Compound  Symmetry  System  expt.  Functional  Volume per atom [Å^3/atom]
gamma-ZrH  -  +0.8% (001) biaxial strain  unstrained ZrH (P42/mmc): volume = 13.01 Å³/atom (diffraction)  rSCAN  13
Lu2S2Te  P-3m1  -  -  LDA  24
CdAsP  C2  at a pressure of 0.5 GPa  -  r²SCAN  21
α-Sr2VO4  I4/mmm  -1% (100) biaxial strain  unstrained Sr2VO4 (I4/mmm): volume = 13.22 Å³/atom (diffraction)  MACE-MPA-0 (machine-learned potential)  14
BaLaGe2  Cmcm  -  -  GGA-PBEsol  29
AlCrRh4Ga2  P4/mmm  -  -  MACE-MPA-0 (machine-learned potential)  14
SnPdTe3Se  P3m1  -  -  PET-OMAD-S (machine-learned potential)  25
Ta2W3Ge  Cmmm  -  -  BEEF-vdW  17